Simulation summary

tetragonal rubidium tetrafluoroaurate (space group I4/mcm) / PBE / V/N 20.7 Å³/atom; vs expt.: volume 18.86 Å³/atom (diffraction)
orthorhombic Br$_{2}$ClCsPb (space group Pnma) / r2SCAN+rVV10 / V/N 37.7 Å³/atom
cubic Ba$_{3}$Cl$_{3}$CsSn (space group Pm$\bar{3}$m) / HSEsol / V/N 37.8 Å³/atom
monoclinic AlCu$_{4}$F$_{15}$K$_{4}$ (space group Pm) / HSE06 / V/N 13.8 Å³/atom